First-principles data

Li3VO4·8H2O (P1) | r2SCAN and r2SCAN+rVV10 | static dielectric constant ε_0: 5
CrGeSe3 (R-3) | r2SCAN+rVV10 and HSE06 | static dielectric constant ε_0: 11
LaHfO₂N (I2₁2₁2₁) | r2SCAN | static dielectric constant ε_0: 43; vs lab value: LaHfO2N (Pnma): static permittivity 30
PbSO₃ (Pnma) | r2SCAN | static dielectric constant ε_0: 27; vs lab value: PbSO3 (phase not stated): static permittivity 17.9